wurtzite AlP in P6$_{3}$mc, hexagonal
functional: BLYP
remark: without LO-TO splitting
highest zone-center phonon frequency: 412 cm-1

rock-salt KCl in Fm-3m
functional: RPBE
remark: without LO-TO splitting
highest zone-center phonon frequency: 105 cm-1
expt.: highest zone-centre phonon 145.4 cm⁻¹